Computed values

At the HSE06 level, ScLiS2 (P3m1) shows a mean atomic volume of 19.5 Å^3/atom.

At the r²SCAN level, BiCuSeO (P4/nmm) (+1.5% biaxial strain in the (001) plane) shows a lowest optical phonon frequency at Γ (imaginary shown as negative) of 24.80 cm-1.

According to EAM (force field), Ag2PdPt5 (Amm2) has a VRH shear modulus G of 57.81 GPa, an E_VRH of 160.2 GPa, a maximum zone-centre vibrational frequency of the computational cell of 209.6 cm-1, an excess enthalpy over a mechanical mixture of Amm2 Ag3Pt5 and Amm2 Pd3Pt5 of 0.623 meV/atom, a ν_VRH of 0.385 and a longitudinal sound velocity v_l (polycrystalline) of 4.176 km s⁻¹.

At the PBEsol level, ordered GaP0.2Sb0.8 (R3m) (on the lattice of In5PSb4) shows an electronic density of states near the Fermi level (within about 0.2 eV) of 0.084 states/eV per atom.

At the MACE-MPA-0 (machine-learned potential) level, YInS2 (P63/mmc) (remark: without LO-TO splitting) shows a highest Γ-point phonon frequency of 286 cm-1.

At the r²SCAN level, ZnAsS (Pmn21) shows a mean atomic volume of 18.9 Å^3/atom.

According to PET-OMat-S+D3(BJ) (machine-learned potential), Li2TeIBr5 (Cm) (-2% uniaxial strain along [100]) has a lowest optical phonon frequency at Γ (imaginary shown as negative) of 63.43 cm-1.

According to r²SCAN, RuGe2 (Pnnm) (on the lattice of PtGe2) (remark: doubtful: the gap is so narrow that the bands may be crossed or inverted) has a theoretical smallest direct gap of 0.563 eV.

At the WC level, In2GaAlSb4 (R3m) shows a theoretical VBM–CBM gap of 0.00 eV.

According to PBEsol, LiIn2NbO6 (R3) has a static dielectric constant κ of 17.4.

At the WC level, BaMn2PAs (I4mm) shows a theoretical VBM–CBM gap of 0.00 eV.

According to HSE06, NaAgHgSiTe4 (I-4) has a formation energy per atom of -0.38 eV atom⁻¹.

According to r²SCAN, Ba2IrCu (R3m) (+0.75% biaxial strain in the (0001) plane) has a mean atomic volume of 35.8 Å^3/atom.

According to r²SCAN, AlAsO4 (Cmmm) (remark: doubtful: two programs disagree under PBEsol) has a theoretical VBM–CBM gap of 2.24 eV.

At the PBEsol level, Sr2AgGa (P4/mmm) (remark: without LO-TO splitting) shows a highest Γ-point phonon frequency of 119 cm-1.

According to vdW-DF2, AlB2N3 (P3m1) (at 1.5 GPa) has a mean atomic volume of 7.7 Å^3/atom.

According to r2SCAN+D4, Be2Zn3Se4Te (R3m) (-1% biaxial strain in the (11-20) plane) has a theoretical VBM–CBM gap of 2.15 eV.

At the HSE06 level, epsilon-In2S3 (-2% biaxial strain in the (11-20) plane) (remark: without LO-TO splitting) shows a highest Γ-point phonon frequency of 357 cm-1. In experiments on unstrained In2S3 (beta, I41/amd), the highest zone-centre phonon is 368 cm⁻¹ (300 K, Raman).

At the PBEsol level, ScAgS2 (P-421m) (remark: without LO-TO splitting) shows a highest Γ-point phonon frequency of 312 cm-1.

At the rVV10 level, NiGa2S4 (C2/m) (-4.5% uniaxial strain along [010]) shows a largest S–ligand distance in the first coordination shell of 2.425 Å and an avg. transverse strain ε_T of 1.037 %.

According to r²SCAN, CaSnTe2 (P4/mmm) has an a of 4.519 Å, a lattice constant c of 6.384 Å, a crystal density of 5.273 g/cm3, an average nearest-neighbour interatomic distance of 3.192 Å, a shortest Ca–X distance (X in the first shell) of 3.192 Å and a largest Ca–ligand distance in the first coordination shell of 3.195 Å.

According to r²SCAN, yavapaiite-type BaHfP2O8 (+0.75% uniaxial strain along [001]) has a theoretical smallest direct gap of 5.689 eV.

At the PBEsol level, Y2ZnTiO6 (R-3) (remark: doubtful) shows an electron effective mass of 2.25 m0.

According to r²SCAN, PtCu3 (P63/mmc) has a v_t (polycrystal) of 2.020 km s⁻¹ and a Debye temperature from elastic constants of 292.0 K.